| crystal | symmetry | case | method | remark | result | lab value |
|---|---|---|---|---|---|---|
| Ge1 Hf1 O8 Si2 | C2 | neutral O vacancy (V_{O}) (2-fold site), 24-atom supercell | HSE06@PBE | doubtful | computed widest gap near the Fermi level 2.012 eV | - |
| Al5 Ga1 P6 | P1 | neutral O in an interstitial position (O_{i}), 48-atom supercell | PBE+D4 | - | computed widest gap near the Fermi level 1.679 eV; computed gap between filled and empty levels 1.679 eV | - |
| Al1 O14 Sc2 Si4 Y1 | C2 | - | MS2 | doubtful | hole mass (harmonic mean over directions) 2.798 m_e | - |
| fcc palladium | - | - | PET-MAD-S 1.6 (machine-learned potential) | - | bulk modulus 174 GPa | bulk modulus = 189 GPa (isothermal) |
| (11-20) ordered Sc0.5In0.5N surface | R-3m | t_film = 6.5 Å | PBE | - | ionization energy 4.28 eV | - |
| Mg2HfSiO6 | R3 | Ga substituting for Hf, 1 in 4 | PBE | - | net spin moment of the cell 1 μB; largest spin moment on one atom 0.084 μB | - |
| (110) Co2 Fe2 Ni1 Pt1 surface | P4/mmm | t_film = 4.1 Å | PBEsol | - | work function 4.82 eV | - |
| lead molybdate | C2/c | neutral Pb vacancy (V_{Pb}), 24-atom supercell | r2SCAN | - | computed widest gap near the Fermi level 1.924 eV; computed gap between filled and empty levels 0.609 eV | - |
| Ge7 Si5 Sn2 | Cm | B substituting for Si (B_{Si}) (site 3 of 3), 1 in every 10 substituted | PBEsol | doubtful: it relaxed to a cell whose proportions differ from the given one's by over 8% | substitution energy 1.02 eV | - |
| ordered Na0.75Li0.25I | R-3m | - | PBE | - | volume 32.9 Å³/atom | - |
| berndtite (tin disulfide) | P-3m1 | Se substituting for S (Se_{S}), 1 in every 18 substituted | PBE+D3(BJ) | - | lattice constant a 3.673 Å; lattice constant c 5.808 Å; mean distance from the doped site to its 3 nearest neighbours 2.690 Å; change in volume per atom 0.831 % | - |
| Ga2GeSiO7 | Cm | (010) surface, 12.2 Å film | r2SCAN+D3(BJ) | - | computed smallest direct gap 3.086 eV | - |
| ordered Mg0.5Zn0.5O | R-3m | P substituting for O (P_{O}) (next to 3 Mg and 3 Zn), 1 in every 16 substituted | PBE | - | lattice constant a 3.081 Å; lattice constant c 30.56 Å; mean distance from the doped site to its 6 nearest neighbours 2.349 Å; change in volume per atom 5.789 % | - |
| (10-10) C2 Cr1 Ti1 surface | R-3m | t_film = 5.1 Å | PBEsol | doubtful | density of states within about 0.2 eV of the Fermi level 0.687 states/eV per atom | - |
| CdZnS2 | P3m1 | - | PBEsol | - | volume 21.9 Å³/atom | - |
| ordered InAs0.25Sb0.75 | Amm2 | - | PBE | - | energy of formation -0.13 eV/atom | - |
| ordered Sn0.25Ge0.75Se0.5Te0.5 | R3m | neutral Ge antisite on the Te site (Ge_{Te}) (3-fold site), 32-atom supercell | vdW-DF-cx | - | computed widest gap near the Fermi level 0.367 eV; computed gap between filled and empty levels 0.000 eV | - |
| Co2 Fe3 Ni1 | P4/mmm | - | PBE | - | computed band gap 0.00 eV | - |
| (11-20) Au1 Na1 Te1 surface | P6_3/mmc | t_film = 7.1 Å | PBE+D4 | - | ionization energy 4.99 eV | - |
| FeS | Pnma | (001) surface, 8.4 Å film | PBE | doubtful | mean distance to the nearest neighbour 2.193 Å; distance between the film's outermost nuclei 7.579 Å; shortest distance between two atoms 2.129 Å | - |
| (001) Mn1 O4 Sr2 surface | I4/mmm | t_film = 12.5 Å | r2SCAN | not the ground state | electron affinity 3.75 eV | - |
| (001) Hf2 N3 Ti1 surface | Immm | t_film = 14.2 Å | PBE | - | work function 3.73 eV | - |
| Hf3 Sn1 Zr2 | Pmm2 | Sc substituting for Zr (Sc_{Zr}) (site 3 of 3), 1 in every 8 substituted | SevenNet-l3i5 (machine-learned potential) | - | substitution energy -0.02 eV | - |
| (11-20) Cd3 S1 Se1 Te1 surface | P3m1 | t_film = 8.8 Å | PBE+D3(BJ) | doubtful: it includes the strain energy of another functional's geometry | surface energy 0.45 J/m2 | - |
| ordered Hf0.8Ti0.2N | I4/mmm | neutral O in an interstitial position (O_{i}), 50-atom simulation cell, with respect to the elemental phases | r2SCAN | doubtful: it includes the strain energy of another functional's geometry | defect formation energy -0.28 eV | - |
| (100) Ge1 Pb1 S1 Se1 surface | Pmn2_1 | t_film = 6.1 Å | LDA | - | ionization energy 4.83 eV | - |
| SnMgO2 | P21/m | Sb substituting for Sn, 1 in 8 | PBEsol | - | substitution energy 1.35 eV | - |
| antimony trisulfide | R-3m | isolated sheet, thickness 1 layer | r2SCAN+D3(BJ) | - | cleavage energy 0.31 J/m2 | - |
| (100) Bi1 K1 Mg1 surface | P4/nmm | t_film = 7.3 Å | HSE06@PBE | - | computed band gap 0.84 eV | bulk Bi1 K1 Mg1 (P4/nmm): band gap = 0.02 eV (single crystal, 5.2 K, scanning tunnelling spectroscopy) |
| PbSiC2 | P-4m2 | - | PBE | - | computed widest gap near the Fermi level 0.953 eV; computed gap between filled and empty levels 0.953 eV | - |
| (11-20) ferroelectric lithium tantalate surface | - | t_film = 5.1 Å | PBEsol | - | electron affinity 2.37 eV | - |
| C | R-3m | sheet, 4 layers | LDA | doubtful | work function 4.52 eV | C (graphene, P63/mmc): work function = 4.6 eV (monolayer) |